ordered In₀.₂₅Ga₀.₇₅P₀.₅As₀.₅ [R3m], [0001]–[1-100] shear strain: +1.12% / r2SCAN (remark: without LO-TO splitting) / ω_max(Γ): 365 cm-1
zinc-blende HgSe [F-43m], -0.5% uniaxial strain along [111] / PBEsol (remark: without LO-TO splitting) / ω_max(Γ): 126 cm-1 [experiment: unstrained HgSe (F-43m): highest zone-centre phonon 133 cm⁻¹ (90 K, Raman scattering)]
Zr₂NiZn intermetallic [P4/mmm] / PBEsol (remark: without LO-TO splitting) / ω_max(Γ): 208 cm-1
KTlAgTaSe₄ [I222] / PBEsol (remark: without LO-TO splitting) / ω_max(Γ): 265 cm-1
Freon 13 [Cmc2₁], 8 GPa / HSE06+D3 (remark: without LO-TO splitting) / ω_max(Γ): 1218 cm-1
hafnium zirconium indium nitride (HfZr₅In₃N₃) [Cm] / r2SCAN (remark: without LO-TO splitting) / ω_max(Γ): 507 cm-1
triiron aluminide [Fm-3m], +2.4% biaxial strain parallel to (111) / r2SCAN (remark: without LO-TO splitting) / ω_max(Γ): 361 cm-1
ordered Cs₀.₂₅K₀.₂₅Rb₀.₅MgBi [I4mm] / r2SCAN (remark: without LO-TO splitting) / ω_max(Γ): 246 cm-1
NiPd₂In₃ intermetallic [P-3m1] / HSE06 (remark: without LO-TO splitting) / ω_max(Γ): 172 cm-1
PbC2Si5 [Cm] / r2SCAN (remark: without LO-TO splitting) / ω_max(Γ): 816 cm-1
NbMoS4 [Amm2] / rVV10 (remark: without LO-TO splitting) / ω_max(Γ): 375 cm-1
Zn₆S₃Se₂Te [P3m1], +1.5% biaxial strain parallel to (0001) / HSEsol+SOC (remark: without LO-TO splitting) / ω_max(Γ): 335 cm-1
cassiterite (tin(IV) oxide), under uniaxial strain of -3% in the [001] direction, other dimensions fixed / MACE-MPA-0 (machine-learned potential) (remark: without LO-TO splitting) / ω_max(Γ): 740 cm-1 [experiment: unstrained SnO2 (rutile, P42/mnm): highest zone-centre phonon 779.2 cm⁻¹ (powder, Raman)]
yttrium niobium nitride (YNbN₂) [P6₃/mmc], +4.5% biaxial strain parallel to (0001) / PBEsol (remark: without LO-TO splitting) / ω_max(Γ): 635 cm-1
Ag3TiAl4 [P4/mmm], on the lattice of Ag3CoAl4 / PBEsol (remark: without LO-TO splitting) / ω_max(Γ): 350 cm-1
BeZnGe₂Sb₄ [I-4] / PBEsol (remark: without LO-TO splitting) / ω_max(Γ): 477 cm-1
Y2Cu2Te [P-6m2] / HSEsol (remark: without LO-TO splitting) / ω_max(Γ): 238 cm-1
ZrNi₆Al intermetallic [P4/mmm] / r2SCAN (remark: without LO-TO splitting) / ω_max(Γ): 340 cm-1
zirconium titanium silver nitride (ZrTi₂AgN) [P4/mmm] / PBEsol (remark: without LO-TO splitting) / ω_max(Γ): 634 cm-1
francium osmium fluoride (FrOsF₆) [R-3m] / PBEsol (remark: without LO-TO splitting) / ω_max(Γ): 663 cm-1
In6NP2As3 [P3m1] / PET-OMat-S (machine-learned potential) (remark: without LO-TO splitting) / ω_max(Γ): 477 cm-1
Nb₅Pt intermetallic [Cmmm] / PBEsol (remark: without LO-TO splitting) / ω_max(Γ): 244 cm-1
Ga₅Al₂P₃Sb₄ [R3m], +1.5% biaxial strain parallel to (0001) / r2SCAN (remark: without LO-TO splitting) / ω_max(Γ): 435 cm-1
ZnNi2In [Pmm2], on the lattice of ZnPt2In / HSEsol (remark: without LO-TO splitting) / ω_max(Γ): 165 cm-1